{"compound": "tetragonal MgSc2Fe", "space_group": "#123", "system": "+1% biaxial strain parallel to (001)", "method": "PBEsol", "lowest ω_opt(Γ) (< 0 if imaginary) [cm-1]": 124.5}
{"compound": "SnGeO4", "space_group": "Cmmm", "method": "SevenNet-0 (machine-learned potential)", "formation energy [eV/atom]": -1.64}
{"compound": "trigonal CrIrGa", "space_group": "#156", "method": "MS2", "calculated bandgap [eV]": 0.00}
{"compound": "orthorhombic POCl3", "space_group": "#31", "system": "under an applied pressure of 4.5 GPa", "method": "HSE06+D3", "photon energy at which the absorption coefficient reaches 10 μm⁻¹ [eV]": 7.041, "optical reflectivity at a wavelength of 589 nm [%]": 7.298, "n at 589 nm": 1.740, "k (589 nm)": 0.000, "n at 193 nm": 2.105, "k (193 nm)": 0.024}
{"compound": "B4P2BiSb", "space_group": "P3m1", "method": "HLE17", "photon energy at which the absorption coefficient reaches 10 μm⁻¹ [eV]": 2.771, "optical reflectivity at a wavelength of 589 nm [%]": 30.65, "n at 589 nm": 3.473, "k (589 nm)": 0.155, "n at 193 nm": 1.884, "k (193 nm)": 3.256}
{"compound": "tetragonal Ti2CuAl2", "space_group": "#107", "system": "+2% biaxial strain parallel to (001)", "method": "r2SCAN", "density of states within about 0.2 eV of the Fermi energy [states/eV per atom]": 0.603, "strain energy Es [meV/atom]": 6.139, "half-trace of the in-plane stress tensor (compression negative) [GPa]": 3.466}
{"compound": "UFe6Ge6", "space_group": "P6/mmm", "method": "SevenNet-l3i5 (machine-learned potential)", "formation energy [eV/atom]": -0.26}
{"compound": "trigonal TiZr3S4Se4", "space_group": "#156", "method": "vdW-DF-cx", "remark": "doubtful: the gap is so narrow that the bands may be inverted", "hole effective mass (harmonic mean over directions) [m₀]": 0.257}
{"compound": "cubic Fe4Ti3Si", "space_group": "#229", "system": "under an applied pressure of 15 GPa", "method": "r2SCAN", "mean atomic volume [A^3/atom]": 11.3}
{"compound": "trigonal RbCuGaF6", "space_group": "#149", "method": "r2SCAN", "formation energy [eV/atom]": -2.58}
{"compound": "orthorhombic NiMnO2F2", "space_group": "#65", "method": "rVV10", "remark": "not the ground state; without LO-TO splitting", "maximum zone-center phonon frequency (no LO-TO splitting) [cm-1]": 631}
{"compound": "cubic LaZn", "space_group": "#221", "method": "r2SCAN", "mean atomic volume [A^3/atom]": 26.4, "experiment": "volume = 26.37 Å³/atom (diffraction)"}
{"compound": "rhombohedral Cu2RhCl6", "space_group": "#148", "method": "r2SCAN+D3(BJ)", "formation energy [eV/atom]": -0.75}
{"compound": "C14 Laves phase TaCo2", "system": "+2.4% biaxial strain parallel to (10-10)", "method": "PBEsol", "mean atomic volume [A^3/atom]": 12.5, "experiment": "unstrained TaCo2 (Fd-3m): volume = 12.59 Å³/atom (diffraction)"}
{"compound": "tetragonal Ca3GeSe4", "space_group": "#123", "method": "PBEsol", "bulk modulus K [GPa]": 55}
{"compound": "Sc3RuIr2Al3", "space_group": "P-62m", "system": "-1.2% uniaxial strain along [0001]", "method": "vdW-DF3-opt1", "mean atomic volume [A^3/atom]": 16.4}
{"compound": "trigonal NbMo2SiC4", "space_group": "#156", "system": "P3m1 ordered phase, 30% dissimilar pairs", "method": "HSE06", "density of states within about 0.4 eV of the Fermi energy [states/eV per atom]": 0.354}
{"compound": "monoclinic Sn3Se5Te", "space_group": "#8", "system": "lattice fixed to that of Mo3Se5Te", "method": "rev-vdW-DF2", "mean nearest-neighbour (NN) spacing [Å]": 2.740, "avg. NN distance at the Sn site (6 neighbors) [Å]": 2.881}
{"compound": "tetragonal Co3Ni5", "space_group": "#123", "method": "r2SCAN", "formation energy [eV/atom]": -0.02}
{"compound": "rhombohedral CaCoF6", "space_group": "#166", "system": "lattice fixed to that of BaCoF6", "method": "PBEsol", "magnetic moment [μB/atom]": 0.12}
{"compound": "YbI2", "space_group": "Pnnm", "method": "HSE06", "remark": "doubtful: two programs disagree under PBEsol; 4f levels left out", "calculated minimum direct band gap [eV]": 4.653}
{"compound": "monoclinic Lu6Se5", "space_group": "#12", "system": "under biaxial strain of +1.6% in the (001) plane, other dimensions fixed", "method": "HSE06", "density of states within about 0.4 eV of the Fermi energy [states/eV per atom]": 0.468}
{"compound": "tetragonal OsSn2", "space_group": "#140", "system": "-1.5% strain applied along the [100] axis", "method": "r2SCAN", "density of states within about 0.2 eV of the Fermi energy [states/eV per atom]": 0.671, "strain energy Es [meV/atom]": 2.736, "uniaxial stress (tension positive) [GPa]": -3.221}
{"compound": "NiAgIn4", "space_group": "P4/mmm", "method": "r2SCAN", "lattice parameter a [Å]": 4.426, "c lattice constant [Å]": 6.638, "mass per unit volume [g cm⁻³]": 7.993, "mean nearest-neighbour (NN) spacing [Å]": 2.709}